A-La₂O₃, neutral La vacancy, lanthanum-rich, 30 atoms/cell | MACE-MPA-0 (machine-learned potential) | formation energy 11.0 eV
CoTiSi(101̄0) surface (P6̄2m), 5.2 Å thick film | GGA-PBEsol | calculated electronic band gap 0.0 eV
AlGaN₂ (P3m1), neutral N vacancy (next to 1 Al and 3 Ga), 36 atoms per supercell | LDA (remark: doubtful) | net spin magnetic moment per cell 0.000 μB | largest local spin magnetic moment μ_spin 0.000 μB
R8 Si(112̄0) surface (R3̄), film thickness: 16.5 Å, termination: H | LAK | CBM depth below vacuum 3.9 eV
Ga₂In₃As₅ (Imm2) | LDA (remark: doubtful: it includes the strain energy of another functional's geometry) | formation energy per atom -0.2 eV per atom
TaGe2 (P6222), (0001) surface, 4.5 Å film | GGA-PBEsol | E_surf 1.8 J m-2
MgZn3O4 (P3m1), (11-20) surface, 6.6 Å film | GGA-PBE | CBM depth below vacuum 4.1 eV
InAuAg₃Y (R3m) | PET-OMat-S (machine-learned potential) | Hill shear modulus 29.26 GPa | Young's modulus (Voigt–Reuss–Hill average) 78.81 GPa | Γ-point frequency of the computational cell's topmost phonon branch 229.2 cm^-1
hexagonal close-packed Ni | GGA-PBEsol (remark: doubtful) | magnetization M 0.6 μB per atom [expt.: Ni (fcc, Fm-3m): saturation moment per atom 0.61 μB (298 K)]
Ta(111) surface (Im3̄m), 7.6 Å thick film | r²SCAN | E_vac − EF 3.8 eV [expt.: work function 4 eV (single crystal, (111) face, linear temperature fit extrapolated to 0 K, thermionic emission)]
ZrN (P6₃/mmc) | LDA (VWN) | calculated electronic band gap 0.0 eV [expt.: ZrN (Fm-3m): band gap 0 eV (a metal, no gap)]
ilmenite NaSbO3 (R-3), (10-11) surface, 9.0 Å film | PBE+D3(BJ) | ionization energy 6.2 eV